Computed values

In<sub>2</sub>GaSe<sub>3</sub> (#1); r2SCAN+D3(BJ); volume 27.8 Å³ per atom
Hf<sub>3</sub>TiSi<sub>2</sub>Ge<sub>2</sub> (#69); PBE; density of states within about 0.4 eV of the Fermi level 0.540 states/eV per atom; energy of mixing from Ti2SiGe and Hf2SiGe in the Pmmm structure 15.74 meV/atom
CdTe (cadmium(II) telluride), (1 1 0) slab, 11.7 Å thin film; PBE; ionization energy 5.28 eV; vs experimental value: ionisation energy = 5.78 eV ((110) face)
MgSn, (100) thin film, thickness ≈ 11 Å, indices referred to the ordered cell; LDA; density of states within about 0.2 eV of the Fermi level 0.441 states/eV per atom
KMgAs (P4/nmm), (100) surface, 4.6 Å film; HSE06@PBE; electron affinity 1.53 eV
In<sub>2</sub>AlAs<sub>3</sub> (#119); HSE06@PBE; theoretical smallest direct gap 0.971 eV
NaBaP (#189), (10-10) slab, 20.4 Å thin film; PBE; electron affinity 1.75 eV
Pt<sub>2</sub>GeSi (#26), (0 1 0) slab, 12.2 Å thin film; PBEsol; work function 4.63 eV
ScCdInO<sub>4</sub> (#74), V<sub>Cd</sub><sup>0</sup> center, supercell of 28 atoms; PBE; net spin moment of the cell 1.999 μB; largest spin moment on one atom 0.380 μB
HfZr<sub>3</sub>O<sub>8</sub> (#121), Ta<sub>Zr</sub> center (site 1 of 2), on 1 of 12 sublattice sites; PBEsol; substitution energy 3.37 eV
BaCu<sub>2</sub>As<sub>2</sub> (#139), Co<sub>Cu</sub> center, on 1 of 10 sublattice sites; LDA; density of states within about 0.4 eV of the Fermi level 0.461 states/eV per atom
LaYO<sub>3</sub> (lanthanum yttriate) (#156), (11-20) slab, 5.7 Å thin film; PBEsol; surface energy 1.27 J/m²
TiMoN (#74), (1 0 0) slab, 6.2 Å thin film; optB88-vdW; work function 3.85 eV
InN (indium mononitride), (11-20) thin film, roughly 7 angstroms thick; PBE; theoretical band gap 0.52 eV
NiAs-type chromium monoantimonide, (10-10) slab, 13.9 Å thin film; r2SCAN; work function 5.04 eV
ZrS2 (Pca21), (100) surface, 9.6 Å film; r2SCAN; ionization energy 4.46 eV; vs experimental value: ZrS2 (P-3m1): ionisation energy = 6.9 eV (single crystal, (001) face, photoemission threshold)